Compound; Symmetry; System; Theory; Remark; Result; experiment
SnHfPd6; Fm-3m; -; LDA; -; formation energy -0.7 eV/atom; -
CdHgSb4S8; C2/m; -; GW (G0W0@r2SCAN); -; calculated band gap 1.5 eV; -
Zn2ScSn; P4/mmm; -; LDA; -; lowest optical phonon at the zone centre (negative if imaginary) 94.92 cm⁻¹; -
In2CuPSe2; I-4m2; at p = 2 GPa; revTPSS; -; volume 24 Å³/atom; -
WC-type ZrS; P-6m2; -1% (10-10) biaxial strain; r2SCAN; -; "lattice constant c 3.427 Å; density 5.785 g/cm³; mean distance to the nearest neighbour 2.626 Å; shortest distance from S to its first shell of neighbours 2.626 Å; longest distance from S to its first shell of neighbours 2.635 Å; strain normal to the (10-10) plane 0.851 %"; unstrained ZrS (P-6m2): a = 3.446, c = 3.445 Å (powder)
InCoPt2; P4/mmm; -; r2SCAN; -; volume 16 Å³/atom; -
Cu2YMg2; I4/mmm; -; HSE06; -; formation energy -0.1 eV/atom; -
Sc3MgO; Pm-3m; +1.5% shear, axes [110] and [001]; SevenNet-l3i5 (machine-learned potential); without LO-TO splitting; highest zone-center phonon frequency 304 cm-1; -
Pb2Mg2PAs3; C2; -; optB86b-vdW; -; volume 29 Å³/atom; -
PtSnZrS6; Cm; -; r2SCAN+D3(BJ); -; "density 5.155 g/cm³; mean distance to the nearest neighbour 2.458 Å; lattice constant a 18.28 Å; lattice constant b 3.625 Å; lattice constant c 5.810 Å; β of the conventional cell 90.73 °"; -
ScNbMoGa; Cmm2; -; PET-OMAD-S (machine-learned potential); -; volume 17 Å³/atom; -
In2CCl2; P-3m1; -; LDA; -; volume 19 Å³/atom; -
RaB2H6; R3m; -; r2SCAN; -; "lowest optical phonon at the zone centre (negative if imaginary) 109.7 cm⁻¹; mean electronic relative permittivity 3.044; long-wavelength refractive index (mean over directions) 1.745; birefringence (extraordinary less ordinary index) -0.021"; -
SnGeSi2O8; Cmmm; -; LDA; -; hole mass (harmonic mean over directions) 1.320 m_e; -
AgBa2O2F; R-3m; -; PET-OMAD-S (machine-learned potential); -; volume 22 Å³/atom; -
Cd2Ir3Zr2; R-3m; uniaxial [1-100] strain of +2.4%, laterally clamped; PBEsol; -; lowest optical phonon at the zone centre (negative if imaginary) 64.82 cm⁻¹; -
AlPdSb; F-43m; -; HSE06; -; lowest optical phonon at the zone centre (negative if imaginary) 163.5 cm⁻¹; -
GeSi4C4Sn; I-4; under uniaxial strain of +1.5% in the [001] direction; TASK; -; calculated band gap 1.5 eV; -
Cd4BeMgSe2Te4; C2; under uniaxial strain of +2% in the [010] direction; r2SCAN; -; "lattice constant a 6.201 Å; lattice constant b 18.95 Å; lattice constant c 6.208 Å; density 5.243 g/cm³; mean distance to the nearest neighbour 2.601 Å; shortest distance from Cd to its first shell of neighbours 2.685 Å"; -
ordered Zn0.25Hg0.75Se; P-43m; -; Stillinger-Weber (force field); -; energy of mixing from ZnSe and HgSe in the F-43m structure 8.876 meV/atom; -
SrBaSeSO8; P3m1; -; PBEsol; -; volume 18 Å³/atom; -
SnAlAgSc; Pmmm; -; PET-OMat-S (machine-learned potential); -; formation energy -0.4 eV/atom; -
AlGaInN3; Cm; +0.8% (010) biaxial strain; SevenNet-0 (machine-learned potential); -; volume 13 Å³/atom; -
NiCr2In3O6; C2/m; -; vdW-DF-cx+U; not the ground state; "density of states within about 0.4 eV of the Fermi level 0.308 states/eV per atom; spin polarisation near the Fermi level 84.42 %; largest spin moment on one atom 2.928 μB"; -